{"formula": "monoclinic potassium trifluoromethoxide", "sg": "P2_1/c, no. 14", "xc": "r2SCAN+rVV10", "cell volume per atom [Å3/atom]": 13}
{"formula": "cubic Hf2Rh6H", "sg": "Fm-3m, no. 225", "xc": "r2SCAN", "cell volume per atom [Å3/atom]": 14}
{"formula": "tetragonal CoCd3Zn4Sn8Sb16", "sg": "I-4, no. 82", "xc": "r2SCAN+rVV10", "cell volume per atom [Å3/atom]": 32}
{"formula": "monoclinic barium cobaltite", "sg": "C2/m, no. 12", "measured": "BaCoO3 (P-6m2): volume = 13.11 Å³/atom (diffraction)", "xc": "r2SCAN", "cell volume per atom [Å3/atom]": 13}
{"formula": "Magnéli phase V5O9", "measured": "volume = 10.09 Å³/atom (diffraction)", "xc": "r2SCAN+U", "cell volume per atom [Å3/atom]": 10}
{"formula": "LiLa4AuO8", "sg": "Cmmm", "measured": "volume = 14.80 Å³/atom (diffraction)", "xc": "r2SCAN", "cell volume per atom [Å3/atom]": 15}
{"formula": "Na2GeTeO6", "sg": "R3", "measured": "Na2GeTeO6 (P-31c): volume = 11.96 Å³/atom (diffraction)", "xc": "HSE06", "cell volume per atom [Å3/atom]": 12}
{"formula": "rutile hafnia", "measured": "HfO2 (P21/c): volume = 11.53 Å³/atom (diffraction)", "xc": "r2SCAN+rVV10", "cell volume per atom [Å3/atom]": 12}